Calculated properties

Ru₂MnGe in Fm3̄m
functional: optB86b-vdW
volume: 13.3 Å³/atom

powellite (CaMoO₄)
functional: rev-vdW-DF2
volume: 13.0 Å³/atom
experiment: volume 12.99 Å³/atom (298 K, diffraction)

cementite (Fe₃C)
functional: optB88-vdW
volume: 9.4 Å³/atom
experiment: volume 9.68 Å³/atom (220 K, diffraction)

rock-salt NaBr in Fm-3m
functional: PBEsol, at 300 K with vibrations, on the crystal relaxed again in that
volume: 27.1 Å³/atom
experiment: volume 26.64 Å³/atom (diffraction)

YGa in Cmcm
functional: r2SCAN
volume: 23.9 Å³/atom
experiment: volume 23.79 Å³/atom (diffraction)

C15 HfV₂ in Fd3̄m
functional: B3LYP
volume: 17.6 Å³/atom
experiment: volume 16.54 Å³/atom (diffraction)

W5Si3-type Cr₅Si₃
functional: r2SCAN0
volume: 15.0 Å³/atom
experiment: volume 12.18 Å³/atom (diffraction)

GdScS3 in Pnma
functional: optB86b-vdW
volume: 21.2 Å³/atom
experiment: volume 21.24 Å³/atom (diffraction)

baghdadite (Ca₃ZrSi₂O₉)
functional: r2SCANh
volume: 13.0 Å³/atom
experiment: volume 13.05 Å³/atom (diffraction)

inyoite (CaB₃O₃(OH)₅·4H₂O)
functional: PBE0
volume: 8.6 Å³/atom

InVO₄ in Cmcm
functional: BLYP
volume: 14.7 Å³/atom
experiment: volume 13.53 Å³/atom (diffraction)

LiEuPSe₄ in Ama2
functional: revPBE
volume: 29.9 Å³/atom